Calculations on CSY$_2$ in R$\bar{3}$m with r2SCAN yield a density of 4.83 g cm⁻³, a ΔE vs. competing phases of -46 meV per atom and an atomization energy per atom of 6.24 eV/atom. With r2SCAN+rVV10, we obtain for K$_2$O$_8$PbSe$_2$ in R$\bar{3}$m a bulk modulus K of 51 GPa. Calculations on KLaS$_4$Si in P2$_1$ with HSE06 yield a calculated E$_g$^dir of 3.82 eV. With r2SCAN+U, we obtain for SrV2O5 in Pmmn a largest site-resolved magnetic moment of 0.71 Bohr magnetons, a spontaneous magnetization of 0.00 T and an energy of the lowest non-ferromagnetic order relative to the ferromagnetic state of -16 meV per magnetic atom. Calculations on Ni2In-type GaMnPt with r2SCAN yield a density of 11.75 g cm⁻³, a ΔE vs. competing phases of -38 meV per atom, an atomization energy per atom of 4.57 eV/atom and a DOS at the Fermi level of 0.30 per eV per atom. With r2SCAN, we obtain for lacunar spinel AlMo$_4$S$_8$ in F$\bar{4}$3m a volume of 18.0 Å³ per atom. When it is measured, the volume is 17.65 Å³/atom (diffraction). Calculations on the (100) surface plane of orthorhombic FeNdO$_3$ with r2SCAN+U yield an adsorption energy of CO at a cation site of -0.41 eV. With r2SCAN, we obtain for Ge$_{32}$Se$_{31}$Te in Pm$\bar{3}$m a density of 5.69 g cm⁻³, a ΔE vs. competing phases of 101 meV per atom and an atomization energy per atom of 3.33 eV/atom. With r2SCAN, we obtain for BiO$_3$Tl in R$\bar{3}$ a bulk modulus K of 30 GPa. With r2SCAN, we obtain for the (0001) surface plane of GeSrZn in P6$_3$/mmc a specific surface energy of 0.96 J/m². With r2SCAN+rVV10, we obtain for Mg$_2$Se$_5$Zn$_3$ in I$\bar{4}$m2 an elongation of the equilibrium crystal shape of 1, a particle flatness (Wulff model) of 1.02, a proportion of the equilibrium particle surface occupied by the dominant facet type of 63 %, a ⟨γ⟩_Wulff of 0.57 J/m², an E$_f$ of a 5 nm nanoparticle of -0.949 eV/atom and a Wulff shape sphericity Ψ of 0.91. With r2SCAN, we obtain for Ba$_3$CuGa$_2$ in C2/c a shear modulus μ of 12 GPa and an E of 32 GPa.